DFT results

## cubic CsRbSbTlCl6 [F-43m, #216]
PBE0 results
calculated minimum direct energy gap: 2.478 eV

## orthorhombic InGaPSb [Pmm2, #25]
B3PW91 results
remark: doubtful: the run may have ended in a false, metastable or unconverged electronic or spin state
calculated minimum direct energy gap: 0.275 eV

## trigonal Cd2ZnS2Se [P3m1, #156], shear strain of +6.75% between the [0001] and [1-100] directions
HSE06@PBE results
calculated minimum direct energy gap: 1.409 eV

## w-boron nitride
GW (G0W0@PBE) results
calculated minimum direct energy gap: 10.18 eV
lab value: BN (hexagonal (layered), P63/mmc): smallest direct gap 6.42 eV (film, 300 K, photocurrent excitation spectroscopy)

## trigonal GaBP2 [P3m1, #156], ε_biax = +0.8% in the (0001) plane
PBEsol results
calculated minimum direct energy gap: 0.923 eV

## monoclinic In3AlN4 [Cm, #8]
PBE0@PBE results
calculated minimum direct energy gap: 1.974 eV

## cubic Ba2ZrSnO6 [Fm-3m, #225]
r2SCAN results
calculated minimum direct energy gap: 4.858 eV
lab value: BaZr0.5Sn0.5O3 (alloy, Pm-3m): band gap 4.2 eV (UV-vis diffuse reflectance at room temperature)

## orthorhombic SnSiO4 [Pmn21, #31]
GW (G0W0@PBE) results
calculated minimum direct energy gap: 3.991 eV

## Ba3ZrSn2O9 [P4/mmm], at 8 GPa
PBE results
calculated minimum direct energy gap: 2.362 eV

## MgZnSn2O6 [R3], on the lattice of MgZnGe2O6
LDA results
calculated minimum direct energy gap: 2.936 eV

## monoclinic LaYSc2O6 [Cm, #8], +2.25% strain applied along the [100] axis
HSE06 results
calculated minimum direct energy gap: 5.013 eV

## trigonal GeSi5C6 [P3m1, #156]
HSE06 results
calculated minimum direct energy gap: 4.146 eV